DFT results

| formula | space group | system | experiment | functional | remark | result |
|---|---|---|---|---|---|---|
| ordered Sc₀.₅Ga₀.₅N | C2/m | - | - | hybrid DFT (HSE06) | - | computed band gap E_g 2.37 eV |
| Ba4N2HI | R-3m | - | - | DFT (PBEsol) | - | C13 22.65 GPa; C33 62.84 GPa; C44 19.79 GPa; isotropic Poisson ratio (VRH) 0.283; polycrystalline longitudinal sound velocity 3.399 km s⁻¹; speed of sound (shear waves, polycrystal) 1.871 km s⁻¹ |
| PbSn5S6 | C2/m | - | - | DFT (r2SCAN) | - | formation energy -0.46 eV atom⁻¹ |
| ordered BeSnP₁.₅As₀.₅ | C2 | +1.2% (001) biaxial strain | - | DFT (PBEsol) | - | mean atomic volume 20.4 A^3/atom |
| Na₂ThAs₂ | P3̄m1 | - | - | DFT (PBEsol) | - | mean atomic volume 25.9 A^3/atom |
| ordered MgS₀.₂Se₀.₈ | Immm | at 6 gigapascals | - | hybrid DFT (HSE06) | - | computed minimum direct band gap 2.871 eV |
| BeZn₃SeTe₃ | Pmm2 | - | - | DFT (r2SCAN) | - | mean atomic volume 25.5 A^3/atom |
| WZrS₂Se₂ | P3m1 | -0.8% (0001) biaxial strain | - | rVV10 | - | mean atomic volume 21.8 A^3/atom |
| 1T-SiTe₂ | - | - | - | rVV10 | - | wavenumber of the lowest-lying optical phonon at the Brillouin zone centre (negative if imaginary) 76.91 1/cm |
| Na₂CdGeTe₂Se₂ | C2 | - | - | optPBE-vdW | - | mean atomic volume 29.2 A^3/atom |
| LaTeF | P6₃/mmc | - | - | PET-MAD-S 1.6 (machine-learned potential) | - | isotropic shear modulus μ (Hill approximation) 34.11 GPa; Young's modulus (Voigt–Reuss–Hill average) 87.92 GPa; C11 135.1 GPa; C12 64.51 GPa; C13 38.58 GPa; C33 91.63 GPa |
| CuF₃ | C2/m | -0.8% (001) biaxial strain | - | HSE06+D3(BJ) | - | magnetic moment per atom 0.50 Bohr magnetons per atom |
| MgIrZn | Amm2 | - | - | hybrid DFT (HSE06) | - | electronic density of states near the Fermi level (within about 0.2 eV) 0.208 states/eV per atom |
| Ga₂BP₃ | Cmc2₁ | uniaxial ε_[010] = +1.5%, ε_⊥ = 0 | - | DFT (r2SCAN) | - | mean distance to the closest neighbouring atom 2.116 Å; shortest bond length from P to its first coordination sphere 1.993 Å; maximum first-shell bond length around phosphorus 2.058 Å |
| Cu₂OSe | Cc | - | - | DFT-LDA | - | electronic density of states near the Fermi level (within about 0.2 eV) 0.840 states/eV per atom |
| LiGaC | F4̄3m | - | - | PET-OMat-S (machine-learned potential) | - | wavenumber of the lowest-lying optical phonon at the Brillouin zone centre (negative if imaginary) 425.1 1/cm; κ_l,avg (300 K) 34.13 W m⁻¹ K⁻¹; orientation-averaged phonon thermal conductivity at 300 K for isotopically pure material 41.08 W m⁻¹ K⁻¹ |
| K₂HfTeO₆ | Fm3̄m | - | - | r²SCAN+D3(BJ) | - | m_e* 0.43 m0 |
| rutile-type IrO₂ | - | uniaxial strain ε = -2% along [100] | unstrained IrO2 (P42/mnm): volume 10.68 Å³/atom (diffraction) | revTPSS | - | mean atomic volume 10.8 A^3/atom |
| PdAgZn | I4mm | - | - | AM05 | - | formation energy -0.28 eV atom⁻¹ |
| SrCa2N2 | P-3m1 | - | - | SevenNet-l3i5 (machine-learned potential) | without LO-TO splitting | maximum zone-center phonon frequency (no LO-TO splitting) 382 1/cm |
| Pb₂SrS₃ | P3̄m1 | - | - | DFT-LDA | - | formation energy -1.27 eV atom⁻¹ |
| Pt₂CuAl₅ | Pm | lattice parameters set to Ni₂CuAl₅ values | - | DFT (r2SCAN) | - | bulk resistivity at room temperature 14.4 μΩ·cm |
| NiAu₂CuSn₂ | Immm | uniaxial strain ε = +0.75% along [001] | - | WC | - | electronic density of states near the Fermi level (within about 0.2 eV) 0.435 states/eV per atom |
| ordered Cs₀.₂₅K₀.₇₅H | I4/mmm | at 1.5 gigapascals | - | DFT (PBEsol) | - | mean atomic volume 22.4 A^3/atom |
| Sr₂GaAuN | P4/mmm | - | - | SCAN+rVV10 | - | electronic density of states near the Fermi level (within about 0.2 eV) 0.469 states/eV per atom |
| Mg2LaAg | F-43m | - | - | DFT (r2SCAN) | - | mean atomic volume 24.5 A^3/atom |
| ordered In₀.₅Ga₀.₅As₀.₂₅P₀.₇₅ | R3m | - | - | DFT (r2SCAN) | - | computed band gap E_g 0.29 eV |
| Ba3Sc4O9 | R-3 | - | - | MACE-MPA-0 (machine-learned potential) | - | mean atomic volume 14.9 A^3/atom |
| CdInAlTe₄ | I4̄ | - | - | hybrid DFT (HSE06) | without LO-TO splitting | maximum zone-center phonon frequency (no LO-TO splitting) 318 1/cm |
| CuSiO₃ | Pmma | - | - | DFT-LDA | not the ground state | magnetic moment per atom 0.20 Bohr magnetons per atom |
| L12 Fe3Pt | Pm-3m | - | - | PBEsol+DMFT | - | highest long-lived on-site d-electron moment in the paramagnetic (PM) phase 2.273 μ_B; largest instantaneous d-shell moment m_inst 2.644 μ_B |
| rhombohedral Al₄C₃ | - | -1.5% (112̄0) biaxial strain | unstrained Al4C3 (R-3m): volume 11.42 Å³/atom (diffraction) | DFT (PBEsol) | - | mean atomic volume 11.2 A^3/atom |